{"formula": "Al2B2PSbAs2", "sg": "P1", "xc": "r2SCAN meta-GGA", "remark": "doubtful: the gap is so narrow that the bands may be inverted", "me* [mₑ]": 0.19}
{"formula": "AuBi2K5", "sg": "R-3m, rhombohedral", "case": "neutral K(Au) center, vs. pure elements, 32 atoms/cell", "xc": "optPBE-vdW", "remark": "doubtful: it includes the strain energy of another functional's geometry", "formation enthalpy [eV]": 1.6}
{"formula": "GaIn6N7", "sg": "R-3, rhombohedral", "case": "Hg(In) center, 1 out of 12", "xc": "PET-OMAD-S+D3(BJ) (machine-learned potential)", "substitution energy [eV]": 2.7}
{"formula": "Ga3AlN2As2", "sg": "Cm", "case": "(010) surface, 5.3 Å film", "xc": "PET-OMAD-S (machine-learned potential)", "specific surface energy [J/m2]": 0.4}
{"formula": "Al3CoRhRu", "sg": "P3m1, trigonal", "case": "(11-20) facet, 6.2 Å thick film", "xc": "HSE06 hybrid DFT", "remark": "doubtful: it includes the strain energy of another functional's geometry", "specific surface energy [J/m2]": 2.5}
{"formula": "GeInO3", "sg": "P-31m, trigonal", "case": "(10-10) facet, 4.6 Å thick film", "xc": "r2SCAN meta-GGA", "specific surface energy [J/m2]": 1.1}
{"formula": "Ba3Mg2Zn", "sg": "P4/mmm, tetragonal", "case": "Ga(Zn) center, 1 out of 4", "xc": "HSE06 hybrid DFT", "D(E) averaged from about 0.4 eV below to about 0.4 eV above EF [states/eV per atom]": 0.758}
{"formula": "BiPt14Si20", "sg": "P1, triclinic", "case": "large pair separation", "xc": "PET-OMAD-S (machine-learned potential)", "remark": "doubtful: the cells may differ in a second way, such as a distortion that only some of them made, so their differences needn't come from the stated change", "pair binding energy (negative = bound) [eV]": 0.145}
{"formula": "BaTaSbO6", "sg": "P312", "xc": "HSE06+BSE", "lowest direct exciton binding energy [eV]": 0.678, "n at 589 nm including e–h interaction": 2.043}
{"formula": "NbSi2C3", "sg": "Imm2", "xc": "HSEsol", "D(E) averaged from about 0.2 eV below to about 0.2 eV above EF [states/eV per atom]": 0.299}
{"formula": "Pd4RuSc5", "sg": "P4/mmm, tetragonal", "case": "neutral Sc(Ru) center, supercell size: 40 atoms", "xc": "OFR2", "D(E) averaged from about 0.4 eV below to about 0.4 eV above EF [states/eV per atom]": 0.661}
{"formula": "stannite Cu2CdSiTe4", "sg": "I-42m", "case": "Sb substituting for Cd, 1 in 4", "xc": "r2SCAN+rVV10", "remark": "doubtful", "total spin magnetic moment of the cell [μB]": 0.166, "max. atomic spin moment ms [μB]": 0.058}
{"formula": "hexagonal GaO3Y", "sg": "P63cm, hexagonal", "case": "C(Ga) center, 1 out of 6", "xc": "r2SCAN meta-GGA", "remark": "doubtful", "total spin magnetic moment of the cell [μB]": 0.062, "max. atomic spin moment ms [μB]": 0.004}
{"formula": "α-elemental tin", "xc": "r2SCAN-L", "D(E) averaged from about 0.4 eV below to about 0.4 eV above EF [states/eV per atom]": 0.068}
{"formula": "CdBr2 (cadmium dibromide)", "sg": "R-3m, rhombohedral", "case": "two-dimensional structure, 1L", "xc": "MVS", "IP [eV]": 8.0}
{"formula": "BaLaAl2Ge2", "sg": "P-3m1", "xc": "DFT (PBEsol)", "elastic constant C33 [GPa]": 83.56, "elastic constant C44 [GPa]": 48.85, "Voigt-Reuss-Hill Poisson ratio ν_VRH": 0.200, "speed of sound (longitudinal, polycrystalline) [km s⁻¹]": 4.808, "transverse acoustic velocity vT in polycrystalline form [km s⁻¹]": 2.946, "Debye characteristic temperature from elastic data [K]": 331.1}
{"formula": "GeV6W", "sg": "Amm2, orthorhombic", "case": "neutral Va(V) center (site 1 of 4), vs. pure elements, 32 atoms/cell", "xc": "r2SCAN meta-GGA", "formation enthalpy [eV]": 2.7}
{"formula": "CaCu3O12Sn4", "sg": "Im-3, cubic", "case": "S(O) center, 1 out of 24", "xc": "PBEsol+DMFT", "max. long-lived d moment (PM state) [μB]": 0.890, "largest unscreened (instantaneous) d-shell local moment [μB]": 0.956}
{"formula": "CoSb2O6 (cobalt(II) antimonate)", "sg": "P-31m, trigonal", "case": "(10-11) facet, 9.4 Å thick film", "xc": "HSE06 hybrid DFT", "remark": "not the ground state", "calculated energy band gap [eV]": 2.6, "measured": "bulk CoSb2O6 (P42/mnm): optical gap 1.82 eV (powder, UV-visible spectroscopy)"}
{"formula": "Mg2AgAlS4", "sg": "I-42m", "case": "Zn substituting for Mg, 1 in 10", "xc": "HSE06 hybrid DFT", "calculated largest gap near EF [eV]": 3.486, "calculated HOMO-LUMO gap [eV]": 3.486}
{"formula": "Heusler AlTiZr2", "case": "(110) facet, 9.5 Å thick film", "xc": "r2SCAN meta-GGA", "E_vac − EF [eV]": 4.0}
{"formula": "Ruddlesden–Popper O7Sr3Ti2", "case": "Na(Sr) center (12-fold site), 1 out of 6", "xc": "LDA+U", "total spin magnetic moment of the cell [μB]": 0.965, "max. atomic spin moment ms [μB]": 0.160}
{"formula": "SrNbO3", "sg": "I4/mcm", "case": "neutral H interstitial, 30-atom cell", "xc": "r2SCAN meta-GGA", "largest atomic shift in the host crystal [Å]": 0.695}
{"formula": "IrCo", "sg": "I41/amd", "case": "(001) surface, 5.6 Å film", "xc": "rVV10", "remark": "doubtful: it includes the strain energy of another functional's geometry", "specific surface energy [J/m2]": 3.1}
{"formula": "MgPb3S2Se2", "sg": "R-3m, rhombohedral", "case": "(10-10) facet, 5.9 Å thick film", "xc": "HSE06 hybrid DFT", "calculated energy band gap [eV]": 1.4}
{"formula": "CCa2GaNi2", "sg": "Immm, orthorhombic", "case": "(100) facet, 6.0 Å thick film", "xc": "HSE06 hybrid DFT", "E_vac − EF [eV]": 3.7}
{"formula": "ClNaO2", "sg": "C2/c, monoclinic", "xc": "r2SCAN+rVV10", "cell volume per atom [Å³ per atom]": 14}
{"formula": "Ti2Pt2Se3STe4", "sg": "P1", "xc": "r2SCAN+rVV10", "D(E) averaged from about 0.4 eV below to about 0.4 eV above EF [states/eV per atom]": 0.230, "alloy formation enthalpy from the Cm parent compounds TiPtSe2Te2 and TiPtS2Te2 [meV/atom]": -4.503}
{"formula": "ScAuIn", "case": "(11-20) film, about 9 Å thick, with Ga for the outermost In", "xc": "r2SCAN meta-GGA", "D(E) averaged from about 0.2 eV below to about 0.2 eV above EF [states/eV per atom]": 0.897}
{"formula": "BaSrPtZn", "sg": "R3m", "xc": "DFT (PBEsol)", "D(E) averaged from about 0.2 eV below to about 0.2 eV above EF [states/eV per atom]": 0.671, "isotropic shear modulus μ (Hill approximation) [GPa]": 8.84, "modulus of elasticity (Hill average) [GPa]": 23.54, "elastic constant C11 [GPa]": 56.79, "elastic constant C12 [GPa]": 32.58, "elastic constant C13 [GPa]": 9.41}
{"formula": "AlGa4Pd", "sg": "I4/mcm, tetragonal", "xc": "DFT (PBEsol)", "E_f [eV atom⁻¹]": -0.3}
{"formula": "AuIn2Pd8", "sg": "C2/m, monoclinic", "case": "(001) facet, 12.1 Å thick film", "xc": "DFT (PBEsol)", "D(E) averaged from about 0.2 eV below to about 0.2 eV above EF [states/eV per atom]": 0.668}